Nb3C2 (#164); GGA-PBEsol; atomic volume 13 Å³/atom
Ba3SSe2 (P-3m1); MACE-MPA-0+D3(BJ) (machine-learned potential); elastic tensor component C44 32.51 GPa; Hill-averaged Poisson ratio 0.260; polycrystalline P-wave velocity 4.045 km/s; polycrystalline transverse sound velocity 2.303 km/s; Debye characteristic temperature from elastic data 233.2 K
LiHg2BSe4 (#82), +3% biaxial strain parallel to (001); WC; E(ε) − E(0) 7.057 meV/atom; mean biaxial stress (tension positive) 1.650 GPa
Ag2CdSnS4 (Pm), +3% uniaxial strain along [100]; r²SCAN; E(ε) − E(0) 3.738 meV/atom; σ (uniaxial, tension positive) 1.645 GPa
A15 Nb3Pt; SCAN+rVV10; atomic volume 17 Å³/atom; vs measured: volume 16.96 Å³/atom (diffraction)
HfPtSi (#189); PET-OMAD-S (machine-learned potential) (remark: without LO-TO splitting); highest phonon wavenumber at q = 0 (without LO–TO splitting) 367 cm^-1
TiVC (I-42d); PET-MAD-S 1.6 (machine-learned potential); E_f -0.7 eV/atom
BaIrGe (#129), +1.5% biaxial strain parallel to (001); SevenNet-0 (machine-learned potential); atomic volume 30 Å³/atom